[GGA-PBEsol] LiNbO3-type zinc tin trioxide: mean atomic volume = 11.3 A^3/atom
[r²SCAN] wurtzite aluminum monophosphide: mean atomic volume = 20.6 A^3/atom
[PET-OMat-S (machine-learned potential)] SnSi2 (I4/mmm): mean atomic volume = 19.8 A^3/atom
[r²SCAN+D3(BJ)] ordered Si0.5Sn0.5 (No. 186): mean atomic volume = 26.9 A^3/atom
[r²SCAN] GaAl4AsSb4 (No. 8): mean atomic volume = 28.1 A^3/atom
[r²SCAN] CuAu-ordered GaP0.5As0.5 (No. 115): mean atomic volume = 21.5 A^3/atom
[GGA-PBE] Fe3NiSb7As (Pm): mean atomic volume = 20.1 A^3/atom
[r²SCAN] γ-P3N5 (Imm2): mean atomic volume = 9.3 A^3/atom [experiment: volume = 9.25 Å³/atom (diffraction)]